When hexagonal Ni3PdIn2 [P-6m2, hexagonal] is calculated with PBEsol, the B0 is 135 GPa.

We ran PBEsol on tetragonal MoTaW2 [P4/mmm, tetragonal] (fixed TiTaW2 cell) and found that its mean distance to the closest neighbouring atom is 2.753 angstrom and its average nearest-neighbor distance at the 8-coordinate Mo site is 2.753 angstrom.

As measured, KSnSb (P63mc) has a volume of 35.89 Å³/atom (diffraction). When hexagonal KSnSb [P6_3mc, hexagonal] is calculated with LDA, the volume per atom is 33.9 Å^3/atom.

Experiment gives unstrained TiAl3 (phase not stated) a band gap of 0 eV (metallic, no gap). We ran PBEsol on D022 titanium trialuminide (uniaxial [110] strain of +1%) and found that its calculated energy band gap is 0.00 eV.

We ran r2SCAN on HfNiSi [F-43m] and found that its B0 is 167 GPa.

We ran rev-vdW-DF2 on GaInN2 [I-42d] and found that its volume per atom is 13.8 Å^3/atom.

Experiment gives unstrained C (diamond (bort), Fd-3m) a density of 3.5 g/cm³. We ran PBEsol on cubic diamond (carbon) (uniaxial [001] strain of +1.6%) and found that its D_calc is 3.519 g/cm^3, its mean distance to the closest neighbouring atom is 1.544 angstrom, its shortest C–X distance (X in the first shell) is 1.544 angstrom, its longest C bond length in the first coordination shell is 1.544 angstrom and its average lateral strain is -0.172 %.

We ran PBEsol on NiAs-type VP [P63/mmc] and found that its DOS within ~0.2 eV of EF is 0.592 states/eV per atom, its mean Fermi velocity ⟨vF⟩ is 2.423 10⁵ m/s, its free-carrier plasma energy averaged over all directions is 3.227 eV, its Drude ħω_p (ab-plane component) is 2.979 eV, its free-carrier plasma energy in the c direction is 3.672 eV and its bulk resistivity × MFP, directional mean is 14.29 10⁻¹⁶ Ω m².